Calculated properties

* Li3AuSe2 (Ibam): HSE06 calculated smallest direct band-gap energy Eg,dir 3.04 eV
* AgHfBS4 (Cmcm): HSE06 calculated smallest direct band-gap energy Eg,dir 0.91 eV
* SrCuFeF7 (C2/c): HSE06 calculated smallest direct band-gap energy Eg,dir 4.33 eV
* Sr3W2O9 (R-3m): HSE06 calculated smallest direct band-gap energy Eg,dir 4.04 eV
* CrVO4 (Pnc2): r2SCAN+U calculated smallest direct band-gap energy Eg,dir 1.09 eV
* Lu3TaO4N2 (P1): HSE06 calculated smallest direct band-gap energy Eg,dir 4.69 eV, mass density 10.07 g/cc
* NbIrSi (F-43m): HSE06 calculated smallest direct band-gap energy Eg,dir 1.75 eV
* Fe2P2O7 (P21/c): r2SCAN+U calculated smallest direct band-gap energy Eg,dir 2.93 eV
* SrZn2P2 (P-3m1): HSE06 calculated smallest direct band-gap energy Eg,dir 1.79 eV; vs expt.: smallest direct gap = 1.89 eV (powder, diffuse reflectance)
* MnF3 (C2/c): r2SCAN+U calculated smallest direct band-gap energy Eg,dir 0.74 eV
* Rb2PbF6 (Fm-3m): HSE06 calculated smallest direct band-gap energy Eg,dir 5.63 eV
* La2NiScO6 (P21/c): r²SCAN calculated smallest direct band-gap energy Eg,dir 0.73 eV
* (NH4)2B4O7·H2O (Cc): HSE06 calculated smallest direct band-gap energy Eg,dir 5.60 eV
* cubic Ba2BiTaO6: HSE06 calculated smallest direct band-gap energy Eg,dir 3.71 eV, mass density 7.96 g/cc, decomposition energy (negative if stable) 41 meV per atom; vs expt.: Ba2BiTaO6 (R-3): band gap = 3.2 eV (film, 40 nm, optical absorption)
* CsAgCrTe2 (Cccm): r²SCAN calculated smallest direct band-gap energy Eg,dir 0.32 eV
* TlF3 (Pnma): HSE06 calculated smallest direct band-gap energy Eg,dir 3.37 eV